ordered Sn0.5Ge0.5O (space group No. 99) was studied in DFT (LDA) (remark: doubtful: it includes the strain energy of another functional's geometry), where its energy relative to the P4/nmm order equals 6.017 meV/atom. Within EAM (force field), 4H-Ag is found to have a shear modulus (Hill average) of 29.77 GPa, a Young's modulus (Hill average) of 81.54 GPa, an elastic constant C11 of 150.6 GPa, an elastic constant C12 of 92.61 GPa, an elastic constant C13 of 70.55 GPa and an elastic constant C33 of 168.3 GPa. Measurements on Ag (Fm-3m) find a shear modulus of 29 GPa (polycrystal, cast block, average over directions, torsion) and a Young's modulus of 75.8 GPa (298 K). Within DFT-PBE, ordered Ba0.5Sr0.5MnO3 (space group No. 187) (collinear AFM, moments changing sign from one (0001) plane to the next) is found to have a calculated band gap of 1.9 eV. Within PBE+D3(BJ), TiSnS4 (space group No. 164) (+0.8% (0001) biaxial strain) is found to have a lattice constant a of 3.559 Å, a lattice constant c of 11.26 Å, a density of 3.962 g/cm³, a mean distance to the nearest neighbour of 2.504 Å, a shortest distance from Ti to its first shell of neighbours of 2.457 Å and a longest distance from Ti to its first shell of neighbours of 2.457 Å. Within HSE06@PBE, Zn3P2O8 (space group C2/c) is found to have a calculated band gap of 5.3 eV. Within DFT-PBE, rock salt VH (space group No. 225) (remark: without LO-TO splitting) is found to have a highest zone-center phonon frequency of 1003 cm-1. Within DFT-PBEsol, L11 NiCu (space group R-3m) (-0.8% uniaxial strain along [1-100]) is found to have a mean Fermi velocity of 3.505 10⁵ m/s, an energy relative to the unstrained cell of 0.567 meV/atom and a uniaxial stress, positive in tension of -2.233 GPa. An atomically thin sheet of TaSnSe4 was studied in DFT-PBEsol, where its density of states within about 0.2 eV of the Fermi level equals 0.420 states/eV per atom. Within HSE06@PBE, a sheet of Ge2SSe (+4.8% biaxial strain in its plane) is found to have a calculated smallest direct gap of 2.103 eV. tetragonal BaTiO3 (space group No. 99) ([110], [001] shear strain component = +1.8%) was studied in DFT-PBEsol (remark: doubtful: the cells may differ in a second way, such as a distortion that only some of them made, so their differences needn't come from the stated change), where its mean distance to the nearest neighbour equals 2.055 Å, its shortest distance from Ti to its first shell of neighbours equals 1.849 Å and its longest distance from Ti to its first shell of neighbours equals 2.225 Å. A sheet of MoO3 (+1% biaxial strain in its plane) was studied in DFT-r2SCAN, where its ionization energy equals 9.0 eV. Within DFT-PBE, Cu3In2AlO6 (space group No. 12) (uniaxial [001] strain of +3%) is found to have a volume of 13 Å³/atom. KTlI2 (space group No. 164) was studied in DFT-PBEsol, where its formation energy equals -1.2 eV/atom. MnNi2Cu (space group No. 65) (uniaxial [100] strain of +1%) was studied in DFT (LDA) (remark: doubtful), where its density of states within about 0.4 eV of the Fermi level equals 0.883 states/eV per atom. NaCrSe2 (space group No. 166) was studied in DFT-r2SCAN (remark: without LO-TO splitting), where its highest zone-center phonon frequency equals 278 cm-1. Within PBE+D3, AlB5As6 (space group P-62m) (remark: doubtful) is found to have a hole mass (harmonic mean over directions) of 0.335 m_e. PbCdI4 (space group No. 156) was studied in PBE+D3(BJ), where its calculated smallest direct gap equals 2.219 eV. CSi3 (space group P3m1) (at 1.5 GPa) was studied in DFT-r2SCAN, where its density of states within about 0.4 eV of the Fermi level equals 0.150 states/eV per atom. Within DFT-r2SCAN, Al8AsPSb6 (space group Amm2) (+1.8% shear strain between [001] and [100]) (remark: doubtful) is found to have a hole mass (harmonic mean over directions) of 0.338 m_e. TiSi2C2Sn (space group No. 156) (pressurized to 8 GPa) was studied in vdW-DF (remark: doubtful), where its spin polarisation near the Fermi level equals 14.64 %. LiNO3 (space group R-3c) (+1.5% uniaxial strain along [11-20]) was studied in HSE06@PBE, where its calculated band gap equals 5.2 eV. ZnMnS2 (space group R3m) (on the lattice of CdMnS2) was studied in DFT-PBEsol, where its mean distance to the nearest neighbour equals 2.432 Å and its mean distance from the Zn site to its 4 nearest neighbours equals 2.443 Å. NaCuHfSe3 (space group No. 62) (uniaxial [001] strain of +3.6%) was studied in DFT-PBEsol, where its volume equals 22 Å³/atom. Experimentally, unstrained NaCuHfSe3 (Pnma) has a volume of 22.00 Å³/atom (diffraction). Within rSCAN, ScIn2GaO6 (space group No. 146) is found to have a calculated band gap of 3.0 eV. B20 RuGe was studied in MACE-MPA-0+D3(BJ) (machine-learned potential), where its lowest optical phonon at the zone centre (negative if imaginary) equals 124.3 cm⁻¹. B5N2As3 (space group No. 44) was studied in PET-MAD-S 1.6 (machine-learned potential), where its shear modulus (Hill average) equals 90.82 GPa and its Young's modulus (Hill average) equals 235.6 GPa. ordered Si0.375Ge0.625 (space group No. 25) (+0.75% (100) biaxial strain) was studied in Tersoff (force field), where its energy relative to the unstrained cell equals 1.410 meV/atom and its mean in-plane stress, positive in tension equals 1.375 GPa. Within GLLB-SC, ordered Hg0.5Zn0.5S (space group No. 8) (-0.8% (001) biaxial strain) is found to have a calculated band gap of 1.3 eV. ordered W0.5Mo0.5O3 (space group No. 99) (pressurized to 3 GPa) was studied in PBE0@PBE, where its calculated band gap equals 2.4 eV. Within PET-MAD-S 1.6 (machine-learned potential), TaNbCN (space group No. 25) is found to have a formation energy of -0.9 eV/atom. An atomically thin sheet of NbS2 was studied in DFT-PBEsol, where its work function equals 6.1 eV. InGaAlN3 (space group Cc) was studied in DFT (LDA) (remark: doubtful), where its hole mass (harmonic mean over directions) equals 0.424 m_e.